{"compound": "Ti4CrPd3", "space_group": "P4/mmm", "system": "neutral Pd vacancy (13-fold site), 32-atom cell, from the pure elements", "method": "SevenNet-0 (machine-learned potential)", "defect formation enthalpy ΔHf [eV]": 2.2}
{"compound": "C₄Hf₅N", "space_group": "No. 71", "system": "(0 1 0) surface plane, 6.9-Å-thick slab", "method": "HSE", "remark": "doubtful: it includes the strain energy of another functional's geometry", "surface energy per unit area [J/m^2]": 1.9}
{"compound": "dicobalt germanide", "space_group": "No. 129", "system": "(0 0 1) surface plane, 11.7-Å-thick slab", "method": "GGA-PBEsol", "magnetization M [μB/atom]": 0.7}
{"compound": "Hf₂N₄Zr", "space_group": "No. 63", "system": "neutral nitrogen vacancy defect (Vac_N) (next to 3 Hf and 2 Zr), relative to the pure elements, supercell of 42 atoms", "method": "SCAN+rVV10", "remark": "doubtful: it includes the strain energy of another functional's geometry", "defect formation enthalpy ΔHf [eV]": 3.4}
{"compound": "O₈P₂W", "space_group": "No. 164", "method": "GGA-PBEsol", "remark": "doubtful: it includes the strain energy of another functional's geometry", "formation energy [eV/atom]": -2.0}
{"compound": "trigonal cesium antimony chloride", "space_group": "No. 164", "method": "GGA-PBEsol", "calculated widest gap in the density of states around EF [eV]": 2.158, "calculated E_LUMO − E_HOMO [eV]": 2.158, "measured": "optical gap 2.96 eV (powder, absorption edge)"}
{"compound": "Hf₆InPb", "space_group": "No. 187", "method": "HSE", "calculated bandgap energy [eV]": 0.0}
{"compound": "CaPd₂Zn₂", "space_group": "No. 139", "system": "neutral interstitial boron atom (Bᵢ), relative to the pure elements, supercell of 30 atoms", "method": "r2SCAN+SOC", "remark": "doubtful: it includes the strain energy of another functional's geometry", "defect formation enthalpy ΔHf [eV]": 1.1}
{"compound": "Pd₃Ta", "space_group": "No. 59", "system": "(1 0 0) surface plane, 9.1-Å-thick slab", "method": "rMS-RPBEl", "D(E) averaged from about 0.2 eV below to about 0.2 eV above EF [states/eV per atom]": 0.687}
{"compound": "Br₄Cd₂I₄PbSn", "space_group": "No. 2", "method": "rVV10", "remark": "doubtful: it relaxed to a cell whose proportions differ from the given one's by over 8%", "Hill shear modulus [GPa]": 7.73, "Hill-averaged Young's modulus [GPa]": 20.38, "Γ-point frequency of the computational cell's topmost phonon branch [cm^-1]": 135.9, "E_mix (ref. PbCdBr₂I₂ and SnCdBr₂I₂, both C2/m) [meV per atom]": 0.101, "Voigt-Reuss-Hill Poisson ratio ν_VRH": 0.319}
{"compound": "RbICl", "space_group": "P-1", "system": "(100) surface, 9.1 Å film", "method": "r²SCAN", "electron affinity (EA) [eV]": 3.4}
{"compound": "In₄Mg₇Sn", "space_group": "No. 164", "system": "neutral indium vacancy defect (Vac_In) (site 1 of 2), relative to the pure elements, supercell of 48 atoms", "method": "PET-OMat-S (machine-learned potential)", "defect formation enthalpy ΔHf [eV]": 0.8}
{"compound": "Cu₂LaP₂", "space_group": "No. 129", "system": "(1 0 0) surface plane, 6.3-Å-thick slab", "method": "HSE", "E_vac − EF [eV]": 3.9}
{"compound": "Co₄Fe₅Ge", "space_group": "No. 12", "method": "PET-OMat-S (machine-learned potential)", "minimum optical phonon frequency ω_min at the Γ point (imaginary modes negative) [cm^-1]": 144.2}
{"compound": "Ag₂MnPd₉", "space_group": "No. 123", "system": "cobalt replacing palladium (Co_Pd) (site 1 of 4), 1-in-18 replacement", "method": "r²SCAN", "lattice constant a [Å]": 3.925, "unit cell dimension c [Å]": 11.78, "mean dopant-site bond length (CN = 12) [Å]": 2.710, "ΔV/V (per-atom volumes) [%]": -0.760}
{"compound": "Co₅Ir₄", "space_group": "No. 139", "system": "(1 1 0) surface plane, 11.0-Å-thick slab", "method": "r²SCAN", "E_vac − EF [eV]": 4.8}